First-principles data

Mg2Si2AsP3 (space group C2), Al_{Si} by r²SCAN with HSE06 band edges → (0/−) CTL above the VBM 0.05 eV, (0/−) CTL below the CBM 1.88 eV
beta-Si3N4 (space group P63/m), (C_{Si}–P_{Si}) defect complex by r²SCAN (remark: C_Si–P_Si(-5) can rearrange into a lower defect; C_Si–P_Si(-5) has rearranged away from the named sites; the host may rearrange around C_Si–P_Si(-5); C_Si–P_Si(-5) may not be converged; some electrons of C_Si–P_Si(-5) may be the host's own) → metastable (4−/5−) CTL above the VBM 4.09 eV
La3NiInS7 (space group P63) by r²SCAN → V/N 23.6 A^3/atom [measured: volume 23.34 Å³/atom (173 K, diffraction)]
Nb3TeI4Cl3 (space group P3m1) by r²SCAN+rVV10 → E_exf per unit area 14.6 meV/Å^2, exfoliation energy per atom 64 meV atom⁻¹, vacuum potential jump across the isolated layer 0.11 eV, vertical distance between the top and bottom atoms of a layer 3.71 angstrom
Sb2TeSe2 (space group R3m), Mn on Sb's site, site 3a at 0 0 0.21 by r²SCAN+rVV10 with HSE06 band edges (remark: further charges may be stable) → no. of unpaired electrons for defect charge -1 5
Na3BP2 (space group P21/c), C_{P}, Wyckoff position 4e at (0.45, 0.06, 0.73) by r²SCAN with HSE06 band edges (remark: further charges may be stable) → PL band width W(300 K) for electron capture by the 0 state 0.41 eV
w-AlN, Ge_{Al} by r²SCAN → (+/−) CTL above the VBM 4.16 eV
ZnGa2GeN4(101) surface (space group I-42m), outermost layer a half-occupied layer of Zn, subsurface N, from the bulk band edges by r²SCAN → ionization potential (IP) 6.01 eV
Mg4CdS5(11-20) surface (space group P3m1), outermost layer Mg4CdS5, subsurface Mg4CdS5 by r²SCAN → surface energy 0.59 J/m2
SrCrP2O7 (space group P21/c), (100) surface, ending in Sr over O, from the bulk band edges by r²SCAN+U → ionization potential (IP) 3.19 eV
CdIn2GeAs4 (space group I-42m), Ge vacancy by r²SCAN+rVV10 with HSE06 band edges → (2+/0) CTL above the VBM 0.08 eV, (2+/0) CTL below the CBM 0.39 eV
Mg2GaPN4 (space group Pmn21), Al_{Mg} by r²SCAN with HSE06 band edges → no. of unpaired electrons for defect charge +1 0.00, no. of unpaired electrons for defect charge 0 1